Computed values

When Ca2V2O7 (P-1) is calculated with r²SCAN, of the electrons alone, at long wavelengths, the birefringence is 0.192 and the refractive index is 1.943.

We ran r²SCAN+rVV10 on TeSe2 (C2) and found that its volume is 28.8 Å³/atom.

As measured, LaVO3 (Pnma) has a volume of 12.08 Å³/atom (diffraction). When perovskite lanthanum vanadite (Pnma) is calculated with r²SCAN+U, the volume is 12.1 Å³/atom.

When Na4OBr2 (I4/mmm) is calculated with a fit to the RPA's screening (on r²SCAN's bands), the inverse range of the screening is 1.17 Å⁻¹.

When BiPtTe (maslovite, Pa-3) is measured, the density is 11.81 g/cm³ (calculated from X-ray cell). When maslovite (BiPtTe) is calculated with r²SCAN, the density is 11.62 g/cm³, the energy above competing phases is -7 meV/atom, the cohesive energy is 3.78 eV/atom and the states at Fermi level is 0.47 per eV per atom.

We ran r²SCAN on Sc3HgN (Pm-3m) and found that its density is 6.70 g/cm³, its energy above competing phases is -106 meV/atom, its cohesive energy is 4.71 eV/atom and its states at Fermi level is 0.16 per eV per atom.

We ran r²SCAN on SrSc2S4 (Pnma) and found that its shear modulus is 43 GPa and its Young's modulus is 108 GPa.

When Mn4Co8Ga3Ge (R-3m) is calculated with r²SCAN, the shear modulus is 106 GPa and the Young's modulus is 269 GPa.

We ran r²SCAN on LiNiN (P4/mmm) and found that its net moment is 0.00 μB/atom.

Experiment gives Sr2InTaO6 (P21/c) a volume of 13.35 Å³/atom (diffraction). When Sr2InTaO6 (P21/c) is calculated with r²SCAN, at 300 K with vibrations, the volume at 300 K with vibrations by r2SCAN is 13.57 Å³ per atom.

We ran r²SCAN, over all directions on CsTlO2 (P63/mmc) and found that its mean electron mass is 0.35 m_e.

We ran derived from a search for surface states (r²SCAN) on thallium bismuth sulfide (R-3m) (remark: a narrow gap among heavy atoms, without spin-orbit coupling) and found that its share of the crystal's semilocal gap that the face keeps is 100 %.